crystal; symmetry; method; result; measured
orthorhombic Co₂Si; No. 62; AM05; "cell parameter a 4.790 angstrom; cell length b 3.666 angstrom; length of lattice vector c 6.965 angstrom"; a = 4.906, b = 3.729, c = 7.09 Å (powder, Guinier X-ray diffraction, on the paper's own axes)
cubic Tl₂O₃; No. 206; r2SCAN+D4; cell parameter a 10.578 angstrom; a = 10.591 Å (cubic)
Cr3Si-type Mo₃Al; -; DFT-HSE06; cell parameter a 4.918 angstrom; a = 4.95 Å (A15)
rutile-type RuO₂; -; HSEsol; "cell parameter a 4.460 angstrom; length of lattice vector c 3.079 angstrom"; a = 4.49, c = 3.106 Å
orthorhombic BaCoF₄; No. 36; revPBE; "cell parameter a 4.263 angstrom; cell length b 15.260 angstrom; length of lattice vector c 6.011 angstrom"; a = 4.217, b = 14.657, c = 5.866 Å (296 K, diffraction, on the paper's own axes)
monoclinic CdP₄; No. 14; revPBE; "cell parameter a 5.383 angstrom; cell length b 5.252 angstrom; length of lattice vector c 7.770 angstrom; β angle 99.42 deg"; a = 5.27, b = 5.19, c = 7.66 Å (X-ray diffraction, on the paper's own axes)
rhombohedral YbFe₂O₄; No. 166; DFT (LDA); "cell parameter a 3.372 angstrom; length of lattice vector c 24.286 angstrom"; a = 3.45 Å
marcasite-type RuAs₂; -; DFT-PBEsol; "cell parameter a 5.427 angstrom; cell length b 6.166 angstrom; length of lattice vector c 2.966 angstrom"; a = 5.41, b = 6.17 Å (on the paper's own axes)